Task: estimate the DFT (r2SCAN) result for BeCo$_{2}$Re$_{2}$Si (Cmcm).
Answer: heat of formation -0.3 eV atom⁻¹

Task: estimate the DFT-PBE result for 4H-BaMnO3 (P63/mmc).
Answer: heat of formation -2.3 eV atom⁻¹

Q: What does DFT (r2SCAN) give for MgFe2AsN (Cmcm)?
A: The heat of formation is -0.3 eV atom⁻¹.

Task: estimate the DFT (r2SCAN) result for ThNiS (P6$_{3}$/mmc).
Answer: heat of formation -1.3 eV atom⁻¹

Q: What does DFT-PBE give for Li3AlN2 (I-42d)?
A: The heat of formation is -0.8 eV atom⁻¹.
Experiment gives Li3AlN2 (Ia-3) a formation enthalpy of -567.8 kJ/mol (high-temperature oxide melt drop solution calorimetry).

Q: What does DFT (r2SCAN) give for RuPdKF$_{7}$ (C2/c)?
A: The heat of formation is -2.1 eV atom⁻¹.

Task: estimate the DFT-PBE result for Na2Sr3Si5 (Cmcm).
Answer: heat of formation -0.3 eV atom⁻¹

Q: What does hybrid DFT (HSE06) give for Mg$_{2}$CaP$_{2}$ (P-3m1)?
A: The heat of formation is -1.1 eV atom⁻¹.

Task: estimate the DFT (r2SCAN) result for Mg7Zn6 (P6/mmm).
Answer: heat of formation -0.1 eV atom⁻¹

Task: estimate the DFT-PBE result for TiNi3 (R-3m).
Answer: heat of formation -0.5 eV atom⁻¹
Measurements on TiNi3 (P63/mmc) find a formation enthalpy of -140.3 kJ/mol.

Task: estimate the DFT (r2SCAN) result for TlCdBa (P6$_{3}$/mmc).
Answer: heat of formation -0.4 eV atom⁻¹

Task: estimate the DFT (r2SCAN) result for LaRb$_{3}$F$_{6}$ (P-3m1).
Answer: heat of formation -3.5 eV atom⁻¹

Q: What does DFT-PBE give for Ni$_{3}$Mg$_{2}$Si Laves phase?
A: The heat of formation is -0.5 eV atom⁻¹.

Q: What does DFT (r2SCAN) give for 1T-zirconium disulfide?
A: The heat of formation is -1.8 eV atom⁻¹.
Measurements on it find a formation enthalpy of -135.3 kcal/mol (298 K).

Task: estimate the DFT (r2SCAN) result for CaCu5-type Co$_{5}$La (P6/mmm).
Answer: heat of formation 0.0 eV atom⁻¹

Q: What does DFT (r2SCAN) give for Ca$_{5}$Ge$_{3}$ (I4/mcm)?
A: The heat of formation is -0.7 eV atom⁻¹.

Q: What does DFT (r2SCAN) give for Pt$_{2}$Eu$_{3}$ (R-3)?
A: The heat of formation is -1.0 eV atom⁻¹.

Task: estimate the DFT (r2SCAN) result for Pb$_{2}$Ag$_{5}$O$_{6}$ (P-31m).
Answer: heat of formation -0.6 eV atom⁻¹

Q: What does r2SCAN+U give for Cs2V2ClF5 (Amm2)?
A: The heat of formation is -2.8 eV atom⁻¹.

Task: estimate the r2SCAN+U result for K$_{3}$NiF$_{6}$ (potassium hexafluoronickelate(III)) (C2/m).
Answer: heat of formation -2.6 eV atom⁻¹

Q: What does DFT-PBE give for CsNbN2 (I-42d)?
A: The heat of formation is -0.8 eV atom⁻¹.

Q: What does DFT (r2SCAN) give for PtPb$_{2}$O$_{6}$ (Pnnm) (nonmagnetic calculation)?
A: The heat of formation is -0.8 eV atom⁻¹.

Task: estimate the DFT (r2SCAN) result for Co$_{2}$NaGe$_{2}$ (I4/mmm).
Answer: heat of formation -0.1 eV atom⁻¹

Q: What does DFT-PBE give for Ti$_{3}$Te$_{4}$ (C2/m)?
A: The heat of formation is -0.7 eV atom⁻¹.

Task: estimate the DFT-PBEsol result for CoRh$_{2}$Ge (I4/mmm).
Answer: heat of formation -0.3 eV atom⁻¹

Q: What does DFT-PBE give for AlTi$_{2}$ScGe (I4/mmm)?
A: The heat of formation is -0.6 eV atom⁻¹.

Q: What does r2SCAN+rVV10 give for Mo$_{10}$K$_{3}$O$_{30}$ (C2/m)?
A: The heat of formation is -2.2 eV atom⁻¹.

Q: What does DFT (r2SCAN) give for Li3MoCl6 (Cm)?
A: The heat of formation is -1.7 eV atom⁻¹.

Q: What does DFT (r2SCAN) give for HgMn$_{3}$B (Pm-3m)?
A: The heat of formation is -0.1 eV atom⁻¹.

Q: What does r2SCAN+U give for RuNiAgO$_{4}$ (P2/m)?
A: The heat of formation is -1.0 eV atom⁻¹.

Task: estimate the DFT (r2SCAN) result for Ir$_{2}$ScB (Fd-3m) (nonmagnetic calculation).
Answer: heat of formation -0.1 eV atom⁻¹

Q: What does DFT (r2SCAN) give for PbInHg$_{2}$Rb$_{2}$ (C2/m)?
A: The heat of formation is -0.2 eV atom⁻¹.